Simulation summary

In the lab, unstrained GaPO4 (P3121) shows a band gap of 7.1 eV. When GaPO4 in I-4 (uniaxial [110] strain of +3.6%, laterally clamped) is calculated with DFT-r2SCAN, the theoretical smallest direct gap is 5.658 eV.

We ran SevenNet-l3i5 (machine-learned potential) on ZrTiCa2O6 in P4/mcc and found that its volume is 12.6 Å³/atom.

We ran DFT-PBEsol on kesterite SnZnCu2Se4 in I-4 (uniaxial [001] strain of -2.25%, laterally clamped) and found that its energy relative to the unstrained cell is 3.073 meV/atom and its uniaxial stress, positive in tension is -1.895 GPa.

When VTiHf2O8 in Cm is calculated with r2SCAN+rVV10, the net magnetic moment is 0.08 μB/atom.